Compound, Space group, observed, Method, Volume [Å³/atom]
Li2AuIn, F-43m, volume = 16.90 Å³/atom (diffraction), r2SCAN, 17.1